Simulation summary

According to DFT-r2SCAN, wurtzite AlN (P63mc) has an implicit (volume expansion) part of the temperature derivative of the energy gap at 300 K of -0.11 meV/K, a lattice expansion contribution to the zero-point renormalization of the band gap of -84 meV and a band gap shift at 300 K due to zero-point and thermal lattice expansion of -96 meV.
According to DFT-r2SCAN, Bi2Al4O9 (Pbam) has an implicit (volume expansion) part of the temperature derivative of the energy gap at 300 K of 0.05 meV/K, a lattice expansion contribution to the zero-point renormalization of the band gap of 16 meV and a band gap shift at 300 K due to zero-point and thermal lattice expansion of 26 meV.
At the DFT-r2SCAN level, ZnTiF₆ (R-3, rhombohedral) shows an electron-phonon contribution to the band gap temperature coefficient at 300 K (fixed lattice) of -1.76 meV/K, an explicit (electron-phonon) part of the zero-point shift of E_g of -1274 meV and an electron-phonon renormalization of the band gap at 300 K (fixed lattice) of -1565 meV.
At the DFT-r2SCAN level, CdTe shows an implicit (volume expansion) part of the temperature derivative of the energy gap at 300 K of -0.06 meV/K, a lattice expansion contribution to the zero-point renormalization of the band gap of -10 meV and a band gap shift at 300 K due to zero-point and thermal lattice expansion of -21 meV.
At the DFT-r2SCAN level, MgZnO2 (Pmc21) shows an electron-phonon contribution to the band gap temperature coefficient at 300 K (fixed lattice) of -0.48 meV/K, an explicit (electron-phonon) part of the zero-point shift of E_g of -371 meV and an electron-phonon renormalization of the band gap at 300 K (fixed lattice) of -453 meV.
According to DFT-r2SCAN, Rb6AlSb3 (P21/m) (remark: The slope is steeper than 3 meV/K, far beyond any that we have tested, so it's doubtful; By 300 K the gap moves by over half of itself, which is too much for a theory of second order) has an electron-phonon contribution to the band gap temperature coefficient at 300 K (fixed lattice) of -2.91 meV/K, an explicit (electron-phonon) part of the zero-point shift of E_g of -194 meV and an electron-phonon renormalization of the band gap at 300 K (fixed lattice) of -941 meV.
According to DFT-r2SCAN, LiAlMo₂O₈ (P-1, triclinic) has a dE_g/dT at 300 K of -1.43 meV/K, a zero-point motion correction to the bandgap of -922 meV, a band-gap renormalisation ΔE_g at T = 300 K of -1205 meV, a change in band gap from 0 to 300 K of -283 meV and an average ion-clamped dielectric constant of 3.40.
According to DFT-r2SCAN, AgAuP₃ (C2/m, monoclinic) (remark: By 300 K the gap moves by over half of itself, which is too much for a theory of second order) has a dE_g/dT at 300 K of 0.41 meV/K, a zero-point motion correction to the bandgap of 19 meV, a band-gap renormalisation ΔE_g at T = 300 K of 124 meV, a change in band gap from 0 to 300 K of 105 meV and an average ion-clamped dielectric constant of 13.60.
At the DFT-r2SCAN level, CaIn₂O₄ (Fd-3m, cubic) shows an implicit (volume expansion) part of the temperature derivative of the energy gap at 300 K of -0.11 meV/K, a lattice expansion contribution to the zero-point renormalization of the band gap of -38 meV and a band gap shift at 300 K due to zero-point and thermal lattice expansion of -56 meV.
According to DFT-r2SCAN, MgHgSi₂P₄ (I-4, tetragonal) has a dE_g/dT at 300 K of -0.52 meV/K, a zero-point motion correction to the bandgap of -103 meV, a band-gap renormalisation ΔE_g at T = 300 K of -205 meV, a change in band gap from 0 to 300 K of -102 meV and an average ion-clamped dielectric constant of 9.70.
According to DFT-r2SCAN, ordered GaSb₀.₁₂₅As₀.₈₇₅ (F-43m, cubic) has an electron-phonon contribution to the band gap temperature coefficient at 300 K (fixed lattice) of -0.23 meV/K, an explicit (electron-phonon) part of the zero-point shift of E_g of -30 meV and an electron-phonon renormalization of the band gap at 300 K (fixed lattice) of -81 meV.
According to DFT-r2SCAN, antifluorite Li₂O has a dE_g/dT at 300 K of -0.44 meV/K, a zero-point motion correction to the bandgap of -633 meV, a band-gap renormalisation ΔE_g at T = 300 K of -681 meV, a change in band gap from 0 to 300 K of -48 meV and an average ion-clamped dielectric constant of 2.70. As measured, it has an electronic permittivity of 2.68 (infrared reflectivity).